Simulation summary

* cubic VCo2Sn intermetallic (space group Fm-3m): PBE volume per atom 13.6 Å³ per atom [lab value: volume = 13.46 Å³/atom (diffraction)]
* trigonal ordered In0.25Ga0.75N (space group P3m1): GFN1-xTB (tight binding) volume per atom 13.9 Å³ per atom
* cubic ruthenium tetroxide (RuO4) (space group P-43n): PET-MAD-S 1.6+D3(BJ) (machine-learned potential) volume per atom 15.2 Å³ per atom
* CrAu7 (space group Fm-3m): PBEsol volume per atom 16.8 Å³ per atom
* trigonal Ge6 S5 Se1 (space group P-3m1): PBE volume per atom 20.4 Å³ per atom
* tetragonal MnCo7 intermetallic (space group P4/mmm): MEAM (force field) volume per atom 11.1 Å³ per atom
* Mg2HgZnO4 (space group P4mm), P4mm order with 29% unlike pairs: PBE volume per atom 11.8 Å³ per atom
* orthorhombic Ba2 Cl2 Co1 O6 Se2 (space group Pnnm), uniaxial strain ∥ [010]: -1.5%: MACE-MPA-0 (machine-learned potential) volume per atom 18.6 Å³ per atom [lab value: unstrained Ba2 Cl2 Co1 O6 Se2 (Pnnm): volume = 17.72 Å³/atom (293 K, diffraction)]